Task: estimate the r2SCAN+rVV10 result for cubic monostrontium ruthenate (space group Pm$\bar{3}$m).
Answer: average DOS within approximately ±0.2 eV of the Fermi level 0.240 states/eV per atom, spin polarization around the Fermi energy -58.45 % and maximum atom-resolved spin moment 1.636 Bohr magnetons
In experiments on SrRuO3 (perovskite, Pnma), the ordered moment is 1.4 μB (for Ru, neutron diffraction).

Q: What does PET-OMAD-S (machine-learned potential) give for Tl-2201 (TBCCO-2201) (space group I4/mmm) (-1.5% uniaxial strain along [001])?
A: The average volume per atom is 16 Å³ per atom.
When unstrained Tl2Ba2CuO6 (Cmce) is measured, the volume is 15.87 Å³/atom (diffraction).

Task: estimate the WC result for magnesium silicon arsenide (MgSiAs$_{2}$) (space group R$\bar{3}$m).
Answer: average DOS within approximately ±0.2 eV of the Fermi level 0.409 states/eV per atom and ⟨v$_{F}$⟩ 6.449 10⁵ m/s

Q: What does PET-OMAD-S+D3(BJ) (machine-learned potential) give for K4InTaCl12 (space group R-3m) (-1.5% biaxial strain in the (0001) plane)?
A: The average volume per atom is 25 Å³ per atom.